First-principles data

1. Cs₂Li₃At₅(010) surface (space group C2/m), 7.2 Å film: DFT (PBEsol) E_vac − E_CBM 2.2 eV
2. Lu₄Rh₇Ge₆ (space group Im3̄m): DFT (PBEsol) N(E) within ~0.4 eV of EF 0.410 states/eV per atom
3. V3Mo4 (space group R-3), neutral Mo-on-V antisite, 28-atom cell: DFT (PBEsol) N(E) within ~0.4 eV of EF 0.667 states/eV per atom
4. AgBi₂O₃F(010) surface (space group P2₁/m), 3.5 Å film: hybrid DFT (HSE06) surface formation energy 0.2 J m⁻²
5. HfFe₄Pt (space group F4̄3m), neutral platinum vacancy, 24-atom cell: DFT (r2SCAN) (remark: doubtful) net spin magnetic moment per cell 38.28 μB
6. Ta₄SnC₂As (space group P6̄m2), substitutional zirconium impurity at the tantalum site (site 1 of 2), 1 in 16: vdW-DF3-opt2 N(E) within ~0.4 eV of EF 0.397 states/eV per atom
7. VCl3 (space group P-31m), sheet, 2 layers: HSE06+D3 calculated Eg 2.6 eV [measured: VCl3 (R-3): band gap = 2.08 eV (film, 1 layer, 4.3 K, scanning tunnelling spectroscopy)]
8. LaScHfPt₂ (space group I4̄m2): hybrid DFT (HSE06) E_f -1.1 eV/atom
9. Ti4AlN3 (space group P63/mmc): r2SCAN50 (remark: doubtful) calculated largest Eg near the Fermi energy 1.107 eV, calculated energy of the lowest unoccupied state relative to the highest occupied state 1.107 eV [measured: band gap = 0 eV (a metal, no gap)]
10. Pt₂SSe₂Te (space group Cm), substitutional phosphorus impurity at the sulfur site (site 1 of 2), 1 in 6: r2SCAN+D3(BJ) substitution energy 0.4 eV
11. Bi₃InSb₂Te₉ (space group Cm), 2D form, 1 layer: HSE06+D3(BJ) (remark: doubtful) ionization energy 5.5 eV
12. In₂Ga₄P₅As (space group P3m1), substitutional lead impurity at the gallium site (site 2 of 4), 25% Pb: DFT (LDA) (remark: doubtful) net spin magnetic moment per cell 0.413 μB, largest single-site spin moment (m_max) 0.153 μB
13. InGa₅N₆(100) surface (space group C2), 9.7 Å film: hybrid DFT (HSE06) calculated direct gap Eg,dir 2.468 eV
14. TiPd₂Zn (space group I4/mmm), substitutional vanadium impurity at the titanium site, 1 in 8: hybrid DFT (HSE06) (remark: doubtful: the average over energy may be far from the value at the Fermi level itself, and can even change the other way) N(E) within ~0.4 eV of EF 0.197 states/eV per atom
15. Sr₄SSe₃(010) surface (space group P2/c), 8.7 Å film: hybrid DFT (HSE06) E_vac − E_CBM 2.0 eV
16. SrPt2Ge (space group P63/mmc): r2SCAN+D3(BJ)-ATM V/N 22 A^3/atom
17. ZrTi₃Mn₂ (space group P4/mmm), substitutional cobalt impurity at the manganese site, 12.5% Co: MVS N(E) within ~0.4 eV of EF 1.040 states/eV per atom
18. Sr₂Cu₃Al₆, thin film exposing the (101̄0) face, about 13 Å thick (on the ordered crystal's own axes): DFT (LDA) WF 3.2 eV
19. SrPS₄(110) surface (space group P1̄), 10.8 Å film: DFT (r2SCAN) E_vac − E_CBM 3.7 eV
20. Al2PAs (space group I-42d): DFT (PBEsol) relative permittivity εr (electronic contribution, averaged over directions) 8.927, orientationally averaged refractive index in the long-wavelength limit 2.988
21. FeCoNiAu3 (space group Pm): EAM (force field) (remark: doubtful: it relaxed to a cell whose proportions differ from the given one's by over 8%) V/N 14 A^3/atom
22. Sc₅Ru₄Rh(110) surface (space group P4/mmm), 4.5 Å film: r2SCAN+SOC N(E) within ~0.2 eV of EF 0.738 states/eV per atom
23. CdSiPAs (space group I212121): PET-OMat-S+D3(BJ) (machine-learned potential) E_f -0.1 eV/atom
24. RbKAlF₅ (space group Pmmm), neutral potassium vacancy, 32-atom cell: r2SCAN+rVV10 net spin magnetic moment per cell 1 μB, largest single-site spin moment (m_max) 0.068 μB
25. tetragonal AgInSe₂, substitutional chromium impurity at the indium site, 1 in 8: LC-ωPBE (remark: doubtful) calculated largest Eg near the Fermi energy 1.841 eV, calculated energy of the lowest unoccupied state relative to the highest occupied state 0.000 eV [measured: undoped AgInSe2 (chalcopyrite, I-42d): band gap = 1.24 eV (300 K)]
26. kesterite-type Cu₂ZnSnS₄, substitutional tellurium impurity at the sulfur site, 1 in 16: SCAN+rVV10 (remark: doubtful: it includes the strain energy of another functional's geometry) substitution energy 1.2 eV
27. Zn3CdSSe2Te (space group Ima2): DFT (PBEsol) E_f -0.6 eV/atom
28. TiW₇ (space group P4/mmm): DFT (PBEsol) N(E) within ~0.4 eV of EF 0.425 states/eV per atom
29. lime (CaO), substitutional cadmium impurity at the calcium site, 1 in 16: hybrid DFT (HSE06) calculated largest Eg near the Fermi energy 5.286 eV, calculated energy of the lowest unoccupied state relative to the highest occupied state 5.286 eV [measured: undoped CaO (Fm-3m): band gap = 7.0 eV]
30. VW (space group Pm3̄m), neutral boron at an interstitial site, 32-atom cell, W-rich: WC (remark: doubtful: it includes the strain energy of another functional's geometry) energy of formation 0.7 eV
31. ScCoNiGe₂ (space group I4̄m2), neutral scandium-on-germanium antisite, 25-atom cell: HSE03 N(E) within ~0.4 eV of EF 0.363 states/eV per atom, spin polarisation near the Fermi level 4.83 %, net spin magnetic moment per cell 7.458 μB, largest single-site spin moment (m_max) 1.652 μB
32. MgScCu2 (space group Fm-3m): DFT (PBEsol) V/N 16 A^3/atom